* alpha-tin selenide, +0.5% uniaxial deformation along [100]: rev-vdW-DF2 mean atomic volume 27 Å³/atom; vs measured: unstrained SnSe (Fm-3m): volume 27.27 Å³/atom (diffraction)
* RbInSn2O6 (space group #121), under 4 GPa pressure: PET-OMAD-S+D3(BJ) (machine-learned potential) mean atomic volume 12 Å³/atom